DFT results

PBEsol predicts that HfGe2SiO8 (Pmmm) has an a-axis length of 2.914 angstrom, a unit cell dimension b of 6.381 angstrom, a unit-cell edge length c of 6.389 angstrom, a density of 6.707 g cm⁻³, a ⟨dNN⟩ of 1.875 angstrom and an average bond length from Ge to its 6 closest atoms of 1.916 angstrom. PBE predicts that an oxygen atom occupying a nitrogen lattice site (O_{N}) in 2H-aluminium nitride (1-in-18 replacement) has an a-axis length of 3.142 angstrom, a unit-cell edge length c of 5.058 angstrom, a mean dopant-site bond length (CN = 4) of 1.966 angstrom and a relative change in volume per atom of 1.004 %. LDA gives Zn substituting for Al in wurtzite AlAs (P63mc) (25% Zn) an a-axis length of 3.937 angstrom, a unit-cell edge length c of 6.615 angstrom, a mean dopant-site bond length (CN = 4) of 2.435 angstrom and a relative change in volume per atom of -1.259 %. PBE predicts that bct elemental tin (I4/mmm) has an a-axis length of 3.557 angstrom, a unit-cell edge length c of 4.425 angstrom, a density of 7.044 g cm⁻³, a ⟨dNN⟩ of 3.349 angstrom and a minimum nearest-neighbour distance of 3.349 angstrom. Experimentally, it has a = 3.182, c = 5.831 Å (diffraction). Experimentally, Sn (white tin (tetragonal), I41/amd) has a density of 7.31 g/cm³.